Calculated properties

Al12 Mo1 Ti2 W1 (space group I4/mmm) was studied in EAM (force field) (remark: doubtful: it relaxed to a cell whose proportions differ from the given one's by over 8%; without LO-TO splitting), where its highest zone-center phonon frequency equals 284 cm⁻¹. Within PET-OMat-S (machine-learned potential), Hf1 N3 W2 (space group P2/m) (remark: without LO-TO splitting) is found to have a highest zone-center phonon frequency of 620 cm⁻¹. Within revPBE, epsilon-FeSi (space group P213) (remark: without LO-TO splitting) is found to have a highest zone-center phonon frequency of 471 cm⁻¹. When it is measured, the highest zone-centre phonon is 466 cm⁻¹ (cubic, single crystal, 20 K, infrared reflectivity with Kramers-Kronig analysis). Within MACE-MPA-0 (machine-learned potential), PtNi4Si5 (space group P4/mmm) (remark: without LO-TO splitting) is found to have a highest zone-center phonon frequency of 306 cm⁻¹. Within GFN1-xTB (tight binding), 3R-MoSe2 (space group R3m) (-0.75% biaxial strain in the (0001) plane) (remark: doubtful: it relaxed to a cell whose proportions differ from the given one's by over 8%; without LO-TO splitting) is found to have a highest zone-center phonon frequency of 293 cm⁻¹. In experiments on MoSe2 (bilayer, P63/mmc), the highest zone-centre phonon is 354 cm⁻¹ (few layers, 2 layers, 4 K, near-resonant Raman). A sheet of LiBr (+3.2% biaxial strain in its plane) was studied in GGA-PBEsol (remark: without LO-TO splitting), where its highest zone-center phonon frequency equals 331 cm⁻¹. Within r2SCAN+D3(BJ)-ATM, cesium hexafluorostannate(IV) (space group Fm-3m) (remark: without LO-TO splitting) is found to have a highest zone-center phonon frequency of 560 cm⁻¹. Within GGA-PBEsol, Mg5ZnO6 (space group Cmmm) (at 7.5 GPa) (remark: without LO-TO splitting) is found to have a highest zone-center phonon frequency of 584 cm⁻¹. C1 Ca1 Se1 Zr1 (space group P3m1) was studied in GGA-PBE (remark: without LO-TO splitting), where its highest zone-center phonon frequency equals 784 cm⁻¹. Ag1 Sn1 (space group Pm-3m) (with the lattice vectors of AgPb) was studied in r2SCAN meta-GGA (remark: without LO-TO splitting), where its highest zone-center phonon frequency equals 46 cm⁻¹. Within MACE-MPA-0 (machine-learned potential), wurtzite MgO (space group P63mc) (+1.5% biaxial strain in the (11-20) plane) (remark: without LO-TO splitting) is found to have a highest zone-center phonon frequency of 505 cm⁻¹. As measured, unstrained MgO (rocksalt, Fm-3m) has a highest zone-centre phonon of 396 cm⁻¹ (single crystal, 300 K, infrared spectroscopic ellipsometry). zinc-blende tantalum(IV) carbide (+6.75% shear deformation between [001] and [110]) was studied in GGA-PBEsol (remark: without LO-TO splitting), where its highest zone-center phonon frequency equals 642 cm⁻¹. Cd1 Se1 Sn1 Te1 (space group R3m) (with the lattice vectors of SnGeSeTe) was studied in rVV10 (remark: without LO-TO splitting), where its highest zone-center phonon frequency equals 133 cm⁻¹. BaSrTiSnO6 (space group Pmmm) (at 2.5 GPa) was studied in GGA-PBE (remark: without LO-TO splitting), where its highest zone-center phonon frequency equals 747 cm⁻¹. Ta1 W1 (space group Cmmm) (uniaxial [010] strain of -4.5%) was studied in MACE-MPA-0 (machine-learned potential) (remark: without LO-TO splitting), where its highest zone-center phonon frequency equals 185 cm⁻¹. Within DFT-LDA, NaCl-type lithium hydride (uniaxial [110] strain of +1.5%) (remark: without LO-TO splitting) is found to have a highest zone-center phonon frequency of 686 cm⁻¹. Experiment gives unstrained LiH (Fm-3m) a highest zone-centre phonon of 592.4 cm⁻¹.